Calculated properties

| crystal | symmetry | case | method | volume per atom [Å³/atom] | experimental value |
|---|---|---|---|---|---|
| CuAgZnSnS4 | I-4 | - | LDA | 20.2 | - |
| AgGaSe2 | P3m1 | - | r²SCAN | 25.4 | AgGaSe2 (I-42d): volume 24.26 Å³/atom (diffraction) |
| monoclinic Zn8S6TeSe | Pm, #6 | - | r2SCAN0+SOC | 21.0 | - |
| Ga3AlBSb5 | Imm2 | - | r²SCAN | 26.7 | - |
| rhombohedral Ni5AuSn6 | R-3, #148 | -0.75% biaxial strain in the (0001) plane | PBEsol | 17.5 | - |
| L12 Ni3Fe | Pm-3m, #221 | +2.4% biaxial strain in the (001) plane | EAM (force field) | 11.2 | unstrained Ni3Fe (Pm-3m): volume 11.14 Å³/atom (diffraction) |
| tetragonal Zn2GeTe4 | I-42m, #121 | +0.75% uniaxial strain along [100] | MACE-MPA-0+D3(BJ) (machine-learned potential) | 29.8 | - |
| rhombohedral Ga5P4As | R3m, #160 | - | PET-OMat-S (machine-learned potential) | 21.4 | - |